| Compound | Space group | System | Theory | Remark | Result | measured |
|---|---|---|---|---|---|---|
| Co6MgGe6 | P6/mmm | - | PBEsol | - | electronic DOS in a window of about ±0.4 eV centered on the Fermi energy 0.586 states/eV per atom | - |
| Ni3PtFe4 | Cmmm | under uniaxial strain of +2% in the [010] direction | PBE | - | V/N 12 Å³ per atom | - |
| NbTaO5 | Pmc21 | - | AM05 | doubtful | hole effective mass (harmonic mean over directions) 4.870 m_e | - |
| In2Ga3AlN6 | Cm | -1.2% biaxial strain in the (100) plane | HSE06@PBE | - | calculated direct band gap 2.076 eV | - |
| CoAl3 | Pm-3m | -2.4% uniaxial strain along [111] | LDA | doubtful | avg. Fermi velocity v_F 5.520 10⁵ m/s | - |
| wurtzite AlSb | - | - | LDA | - | V/N 28 Å³ per atom | AlSb (F-43m): volume 28.86 Å³/atom (diffraction) |
| NiCo | R-3m | - | WC | - | net magnetization 1.2 Bohr magnetons per atom | NiCo (Fm-3m): saturation moment per atom 1.2 μB (extrapolated to 0 K and infinite field, magnetic induction) |
| Ag5PS4 | Cmc21 | - | PBEsol | - | crystallographic density D_x 5.982 g/cm^3; mean NN distance 2.343 angstrom; cell length a 7.429 angstrom; lattice parameter b 11.75 angstrom; c-axis lattice parameter 8.888 angstrom; average P-site bond length (3 nearest neighbors) 2.151 angstrom | - |
| Ba3Sn2 | P43212 | -1.5% uniaxial strain along [001], other dimensions held | r²SCAN | doubtful: the k-points may have missed a band edge, or a crossing of bands | effective mass of electrons 1.28 m_e | - |
| TaHfCo4Ge4 | Cmmm | - | MACE-MPA-0 (machine-learned potential) | - | V/N 14 Å³ per atom | - |
| Ge3Si | P3m1 | - | PBE | - | V/N 23 Å³ per atom | - |
| w-BN | P63mc | - | LDA | - | polycrystalline shear modulus in the Voigt-Reuss-Hill approximation 411.2 GPa; polycrystalline Young's modulus (Hill) 923.6 GPa; elastic modulus C11 1005 GPa; elastic modulus C12 150.5 GPa; elastic modulus C13 64.32 GPa | BN (cubic (c-BN), F-43m): shear modulus 405 GPa; BN (hexagonal, P63/mmc): Young's modulus 33.8 GPa (ceramic, 298 K, hot-pressed, perpendicular to pressing direction) |
| scrutinyite-type SnO2 | - | +2% isotropic strain within the (010) plane | HSE06@PBE | - | calculated band-gap energy 2.6 eV | SnO2 (Pbcn): band gap 3.74 eV (film, optical transmission) |
| AlZnMn2 | P4/mmm | under uniaxial strain of -0.8% in the [001] direction | PBEsol | - | cell length a 2.714 angstrom; c-axis lattice parameter 6.918 angstrom; crystallographic density D_x 6.591 g/cm^3; mean NN distance 2.583 angstrom; shortest center-to-vertex distance in the Mn coordination polyhedron 2.583 angstrom; largest Mn–ligand distance in the first coordination shell 2.714 angstrom | - |
| wurtzite AlAs | - | +2.4% isotropic strain within the (10-10) plane | HSE06@PBE | - | calculated direct band gap 2.253 eV | unstrained AlAs (F-43m): smallest direct gap 3.02 eV (298 K, at zone centre) |
| Mo2S2SeTe | P3m1 | +1% isotropic strain within the (0001) plane | LDA | - | strain-induced change in total energy 2.856 meV atom⁻¹; average in-plane normal stress (+ tensile, − compressive) 2.350 GPa | - |
| RuPt2Ni | P4/mmm | -3.6% uniaxial strain along [110], other dimensions held | PBE | without LO-TO splitting | ω_max(Γ) 232 cm^-1 | - |
| zinc-blende InP | F-43m | - | vdW-DF-cx | - | V/N 26 Å³ per atom | volume 25.41 Å³/atom (diffraction) |
| Zn3MgO4 | P3m1 | -1% isotropic strain within the (10-10) plane | SevenNet-0+D3(BJ) (machine-learned potential) | - | V/N 12 Å³ per atom | - |
| AlGa2InSb4 | P1 | P1-ordered, unlike-pair fraction 67% | PBEsol | - | relative energy vs. Cm ordering -0.205 meV atom⁻¹ | - |
| BaNi8As4 | I4/m | - | PBE | - | enthalpy of formation -0.4 eV atom⁻¹ | - |
| Al8PAs7 | Pm | fixed Ga8PAs7 cell | HSE06 | - | calculated direct band gap 2.160 eV | - |
| TiC | P-6m2 | - | LDA | - | electronic DOS in a window of about ±0.2 eV centered on the Fermi energy 0.166 states/eV per atom; avg. Fermi velocity v_F 2.490 10⁵ m/s | - |
| AlRu2Eu2 | Cmce | - | PBE+U | - | V/N 23 Å³ per atom | - |